At the the RPA on formation and cohesion (on r²SCAN's orbitals) level, lithium gallium disulfide (#33) shows a RPA cohesive energy of 3.63 eV per atom and a random-phase-approximation (RPA) formation energy of -1.23 eV per atom. At the r2SCAN meta-GGA level, potassium ruthenate(VI) (#62) shows a volume of 17.9 Å3/atom. Measurements on SrS (Fm-3m) find a volume of 27.27 Å³/atom (diffraction). According to r2SCAN meta-GGA, B1 strontium monosulfide has a volume of 27.6 Å3/atom. According to r2SCAN meta-GGA, the (3 3 1) facet of OsNbTa2 (#225) has a workfunction of 4.12 eV. At the r2SCAN meta-GGA level, Li5PS (#194) shows a magnetic moment per atom of 0.00 μ_B/atom. At the r²SCAN+U level, CrBa3O6 (#36) shows a G-modulus of 16 GPa and a Young's modulus (Y) of 41 GPa. At the r2SCAN meta-GGA level, the (1 1 2) facet of SnAuCu (#139) shows a workfunction of 4.54 eV. Experimentally, Y5Co5Ga (Cmcm) has a volume of 19.80 Å³/atom (diffraction). At the r2SCAN meta-GGA level, Y5Co5Ga (Cmcm) shows a volume of 19.8 Å3/atom. According to r2SCAN meta-GGA, Ni3Sc (#221) has a G-modulus of 81 GPa and a Young's modulus (Y) of 208 GPa. At the r2SCAN meta-GGA level, Nd6RuO12 (R-3) shows a K_0 of 138 GPa. At the vdW-DF-cx level, OsNdBr (#164) (remark: 4f moments left out) shows a magnetic moment per atom of 0.00 μ_B/atom. According to r²SCAN+rVV10, Zn2K4Cs2O5 (#136) (non-spin-polarized) has a volume of 20.7 Å3/atom.